First-principles data

[the study of a defect (r2SCAN+rVV10, against HSE06's band edges, with one trapped carrier's self-interaction removed)] Al₇As₆LiS₂ (Pmc2₁, orthorhombic), point defect Ge(As): E_form (mid-gap Fermi level, growth conditions favoring the defect) = 0.29 eV
[DFT (r2SCAN)] Mg6Ni16Si7 (Fm-3m): shear modulus G = 85 GPa, Young's modulus = 218 GPa
[DFT (r2SCAN)] As₅SSc₅Sr (P4/mmm, tetragonal): shear modulus G = 54 GPa, Young's modulus = 133 GPa
[DFT (r2SCAN)] perovskite GaGdO₃: computed electronic band gap = 4.7 eV
[an estimate of Ce³⁺'s light (PBEsol ΔSCF and a learned potential's force constants, scaled to measurement)] high-temperature YBO3 (C2/c): estimated Ce³⁺ 5d→4f emission energy = 3.53 eV
[r2SCAN+rVV10] chalcopyrite CdSiAs2 (I-42d): shear modulus G = 34 GPa, Young's modulus = 89 GPa
[DFT (r2SCAN)] Hf₂N₅ScZr (Cmcm, orthorhombic): crystal density = 8.74 g/cm^3, decomposition energy (negative if stable) = 8 meV/atom, cohesive energy per atom = 7.08 eV per atom
[DFT (r2SCAN)] O₆Rb₂SrTi₂ (I4/mmm, tetragonal): shear modulus G = 37 GPa, Young's modulus = 97 GPa